First-principles data

DFT (LDA) gives Y2NiPdSi (#8) a calculated VBM–CBM gap of 0.00 eV.
v2-sregTM predicts that Zr2RuGe2 (100) (#127) (16.1 Å film) has a calculated VBM–CBM gap of 0.00 eV.
BEEF-vdW predicts that InGa3P4 (#221) has a calculated VBM–CBM gap of 0.00 eV.
DFT-HSE06 predicts that a freestanding sheet of TiSnPtSe6 (#149) (1 layer) has a calculated VBM–CBM gap of 1.06 eV.
DFT-HSE06 predicts that the (110) surface of PdNiIn2 (Fm-3m) (4.5 Å film) has a calculated VBM–CBM gap of 0.00 eV.
DFT-HSE06 predicts that ZrCoGe (010) (#62) (5.8 Å film) has a calculated VBM–CBM gap of 0.00 eV.
DFT (LDA) gives AgSO4 (100) (#82) (11.7 Å film) a calculated VBM–CBM gap of 0.00 eV.
SCAN+rVV10 gives a (110)-oriented film of CrIr4 (about 8 Å thick ({210} on the underlying cubic axes), with Ni for the outermost Ir) a calculated VBM–CBM gap of 0.00 eV.
MS0 gives LiYbCu2P2 (10-10) (#164) (13.6 Å film) (remark: 4f levels left out) a calculated VBM–CBM gap of 0.00 eV.
DFT-PBEsol predicts that MgIn2Ga (110) (#119) (6.6 Å film) has a calculated VBM–CBM gap of 0.00 eV.
revPBE0 gives RbKNaReO4 (#82) a calculated VBM–CBM gap of 3.71 eV.
PBEsol+DMFT predicts that the (001) surface of Fe5Al6 (Immm) (5.9 Å film) has a calculated VBM–CBM gap of 0.00 eV.
mBEEF gives TaNb8 (#71) a calculated VBM–CBM gap of 0.00 eV.
DFT-PBEsol gives the (110) surface of Pd4CuAl3 (P4/mmm) (8.6 Å film) a calculated VBM–CBM gap of 0.00 eV.
HISS gives a freestanding sheet of GaAlSeS (#164) (4 layers) a calculated VBM–CBM gap of 2.54 eV.
r2SCAN+rVV10 predicts that a freestanding sheet of Co2AsTe2 (#194) (3 layers) has a calculated VBM–CBM gap of 0.00 eV.
DFT-PBEsol predicts that the (11-20) surface of BeZnS2 (Cm) (3.6 Å film) has a calculated VBM–CBM gap of 3.72 eV.
HSE12s gives FrCsH2O2 (#8) a calculated VBM–CBM gap of 4.95 eV.
MS1 gives MgHfIr2 (110) (#225) (6.7 Å film) a calculated VBM–CBM gap of 0.00 eV.
DFT-HSE06 predicts that a (001)-oriented film of Nb8Pd (about 14 Å thick ({110} on the underlying cubic axes), with Ta for the outermost Nb) has a calculated VBM–CBM gap of 0.00 eV.
DFT-r2SCAN gives Ba2In2O5 (001) (#12) (11.9 Å film) a calculated VBM–CBM gap of 1.66 eV. In the lab, Ba2In2O5 (Ima2) shows an optical gap of 2.94 eV (at an unstated temperature, by diffuse reflectance spectroscopy, on a polycrystal).
HISS+SOC predicts that a (110)-oriented film of Zr4NbPd3 (about 7 Å thick) has a calculated VBM–CBM gap of 0.00 eV.
N12-SX predicts that BeMg2SeS2 (#8) has a calculated VBM–CBM gap of 4.14 eV.
DFT-HSE06 predicts that the (110) surface of MgZrPdAg (F-43m) (4.6 Å film) has a calculated VBM–CBM gap of 0.00 eV.